We ran r²SCAN on K4SbTaO6 [P3] and found that its formation energy from the elements is -2.04 eV/atom. We ran r²SCAN on Cs₅Sr₂Bi₃ [I4/mmm, tetragonal] (remark: doubtful: the gap is so narrow that the bands may be inverted) and found that its CBM effective mass is 0.18 m₀. When Mn6Zn2CSe [P4/mmm] is calculated with PBEsol, the unit-cell parameter a is 4.125 Å, the cell parameter along the c axis is 7.963 Å, the volumetric mass density is 6.756 g cm⁻³ and the mean nearest-neighbour distance is 2.136 Å. When Li₃Ag [Fm3̄m, cubic] (biaxial ε∥ = +0.8%, (001) plane) is calculated with MACE-MPA-0 (machine-learned potential) (remark: without LO-TO splitting), the highest-frequency Γ mode without LO–TO splitting is 332 cm^-1. We ran PBE on HfGeSi₄N₈ [I4̄, tetragonal] (+1% [001] uniaxial strain) and found that its CBM effective mass is 0.55 m₀. We ran PBE on Ni6BSi2 [P-62m] and found that its average DOS within approximately ±0.2 eV of the Fermi level is 0.441 states/eV per atom. We ran LDA on an ultrathin sheet of Ge₂Sb₂S₅ and found that its mean 2D Young's modulus is 151.3 N/m. We ran GFN1-xTB (tight binding) on zinc-blende Si₀.₅Ge₀.₅ and found that its computed lowest direct bandgap is 1.857 eV. Experimentally, unstrained WS2 (P63/mmc) has a highest zone-centre phonon of 438.3 cm⁻¹ (powder, 300 K, infrared reflectance). We ran rev-vdW-DF2 on WS2 [P63/mmc] (on the lattice of WSe2) (remark: without LO-TO splitting) and found that its highest-frequency Γ mode without LO–TO splitting is 404 cm^-1. When NiAl₃ (nickel trialuminide) [R3̄m, rhombohedral] is calculated with r²SCAN, the average DOS within approximately ±0.2 eV of the Fermi level is 0.262 states/eV per atom and the Fermi velocity averaged over the Fermi surface is 7.534 10⁵ m/s. We ran PBE on HfTi2N3 [C2/m] (C2/m order) and found that its formation energy from the elements is -1.73 eV/atom. When ZrGe₃O₈ [C222, orthorhombic] is calculated with PBE, the mean atomic volume is 12.0 Å³/atom. Experimentally, MoTe2 (P63/mmc) has a smallest direct gap of 1.06 eV (roughly, as the A exciton's energy, at an unstated temperature, by spectroscopic ellipsometry, on exfoliated multilayer flakes). When 2H-MoTe2 [P63/mmc] is calculated with HSE06@PBE, the computed lowest direct bandgap is 1.460 eV. When GeSiO4 [I-4] (+1.2% biaxial strain in the (110) plane) is calculated with PBE0@PBE, the computed lowest direct bandgap is 7.557 eV. When MgMn₂SbBi [P3m1, trigonal] is calculated with RPBE, the magnetic moment is 0.04 μ_B/atom. We ran PBEsol on ScGaAs₂ [P3m1, trigonal] and found that its formation energy from the elements is -0.52 eV/atom. When Zr3HfO8 [Pmm2] (+3% uniaxial strain along [001], other dimensions held) is calculated with PBEsol, the directional harmonic mean hole mass ⟨1/mh*⟩⁻¹ is 1.241 m₀, the strain energy is 8.199 meV per atom and the uniaxial tensile stress (negative in compression) is 8.027 GPa. When Na₃YF₆ (sodium hexafluoroyttrate) [Fm3̄m, cubic] is calculated with r²SCAN, the computed lowest direct bandgap is 6.141 eV. When RhCoAl2 [P4/mmm] (+1.5% uniaxial strain along [100]) is calculated with LDA, the average DOS within approximately ±0.2 eV of the Fermi level is 0.404 states/eV per atom and the Fermi velocity averaged over the Fermi surface is 3.642 10⁵ m/s. When Fe₂Co₂Ni [R3m, rhombohedral] (biaxial ε∥ = -4.5%, (0001) plane) is calculated with PBE, the mean atomic volume is 10.5 Å³/atom. We ran PBEsol on TiOsAs [P31m, trigonal] and found that its volumetric mass density is 11.59 g cm⁻³, its mean nearest-neighbour distance is 2.525 Å, its unit-cell parameter a is 6.393 Å and its ⟨dNN⟩ (As site, 9-fold coordination) is 2.592 Å. We ran r²SCAN on Ca5ZnO6 [P2/m] and found that its volumetric mass density is 3.800 g cm⁻³, its mean nearest-neighbour distance is 2.331 Å, its unit-cell parameter a is 5.801 Å, its b is 3.341 Å, its cell parameter along the c axis is 8.157 Å and its conventional unit cell angle β is 90.44 deg. When PtBiSb [R3] (-1% biaxial strain in the (0001) plane) is calculated with PBEsol, the mean atomic volume is 23.7 Å³/atom. When AlAsO₄ (aluminum arsenate) [I4̄, tetragonal] (same cell size and shape as AlPO₄) is calculated with PBEsol, the computed lowest direct bandgap is 4.492 eV.